[DFT-r2SCAN] ordered Hf0.5Ti2.5WC4 [#12], +3.38% shear strain between [010] and [001]: DOS near E_F (about ±0.4 eV) = 0.248 states/eV per atom, elastic strain energy = 8.195 meV per atom, shearing stress = 7.385 GPa
[PBE+D3(BJ)] tantalum iridium sulfide TaIrS4 [#10]: calculated band-gap energy = 0.0 eV
[DFT-PBEsol] copper aluminum tungsten oxide CuAlW2O8 [#3] (remark: doubtful): hole eff. mass (directional harmonic avg.) = 1.843 m_0
[MACE-MPA-0 (machine-learned potential)] titanium oxide TiO2 [#152], +3.6% biaxial strain in the (0001) plane: volume per atom = 21 A^3/atom [experiment: unstrained TiO2 (P42/mnm): volume 10.38 Å³/atom (diffraction)]
[DFT-PBEsol] rock-salt ZnO [#225]: volume per atom = 10 A^3/atom [experiment: ZnO (P63mc): volume 11.90 Å³/atom (293 K, diffraction)]
[rev-vdW-DF2] GeSb2Se4 [#160]: calculated band-gap energy = 0.2 eV
[CHGNet 0.3.0 (machine-learned potential)] D022-TiGa3 [I4/mmm]: volume per atom = 16 A^3/atom [experiment: volume 15.75 Å³/atom (diffraction)]
[DFT-PBE] AlN [F-43m], +2% biaxial strain in the (111) plane, other dimensions held: lowest zone-center optical phonon frequency (negative if imaginary) = 593.0 1/cm, ε_∞ (isotropic average) = 4.725, long-wavelength index of refraction (isotropic average) = 2.174, signed birefringence (n_ε − n_ω) = -0.017 [experiment: unstrained AlN (wurtzite, P63mc): refractive index 2.15 (300 K, infrared); unstrained AlN (zinc blende, F-43m): electronic permittivity 4.2]
[rev-vdW-DF2] AlB2N3 [#42]: volume per atom = 11 A^3/atom
[DFT-r2SCAN] PbGePAs [#160] (remark: doubtful: it includes the strain energy of another functional's geometry): enthalpy of formation = 0.0 eV per atom
[DFT-r2SCAN] TiVSi2 [Pmm2], -1.2% biaxial strain in the (010) plane: DOS near E_F (about ±0.4 eV) = 0.630 states/eV per atom, elastic strain energy = 2.107 meV per atom, average in-plane normal stress (+ tensile, − compressive) = -2.013 GPa
[PBE+U] Ba5Cr5O14 [C2/m]: largest single-site spin moment (m_max) = 2.870 Bohr magnetons [experiment: Ba5Cr5O14 (5-layer polytype, P-3m1): ordered moment 2.1 μB (for Cr, 5 K, neutron powder diffraction)]
[DFT (LDA)] tungsten tin selenide WSnSe4 [#187], -2.4% biaxial strain in the (0001) plane: calculated band-gap energy = 0.0 eV
[PET-OMat-S (machine-learned potential)] nickel gallium selenide NiGa2Se4 [#121] (remark: without LO-TO splitting): ω_max(Γ) = 247 1/cm
[DFT-PBEsol] wurtzite GaSb [#186], -0.5% biaxial strain in the (0001) plane: volume per atom = 28 A^3/atom
[PET-OMat-S (machine-learned potential)] Sc2BN3 [#156] (remark: without LO-TO splitting): ω_max(Γ) = 1203 1/cm
[DFT-PBE] Sc2AlBiO6 [R3], on the lattice of Sc2TiBiO6: calculated minimum direct band gap = 2.576 eV
[r2SCANh] lead tin titanium oxide Pb2SnTiO6 [#38], +1% biaxial strain in the (001) plane: calculated band-gap energy = 3.3 eV
[PBE+D3(BJ)] ordered In0.5Ga1.5O3 [#146], +1.2% uniaxial strain along [0001]: volume per atom = 11 A^3/atom
[DFT (LDA)] In2AlSb3 [I-4m2]: calculated band-gap energy = 0.3 eV
[DFT-PBE] In6NP3Sb2 [P3m1], -2.4% uniaxial strain along [1-100] (remark: doubtful: the k-mesh, or the interpolation on it, may be too coarse): DOS near E_F (about ±0.4 eV) = 0.101 states/eV per atom
[optB88-vdW] intermetallic TiMo [#65]: volume per atom = 16 A^3/atom
[GFN1-xTB (tight binding)] ordered W0.5Mo0.5Se2 [#187]: volume per atom = 19 A^3/atom
[PBE0] ordered Mg0.5Cd0.5Te [#122], +2% uniaxial strain along [001] (remark: doubtful: it includes the strain energy of another functional's geometry): elastic strain energy = 0.567 meV per atom